## B7InN8 in Amm2
rev-vdW-DF2 results
E_f: -0.8 eV atom⁻¹

## B1 HfN
PET-OMAD-S (machine-learned potential) results
E_f: -1.9 eV atom⁻¹
measured: formation enthalpy = -373.6 kJ/mol (298 K, Kubaschewski thermochemical tables)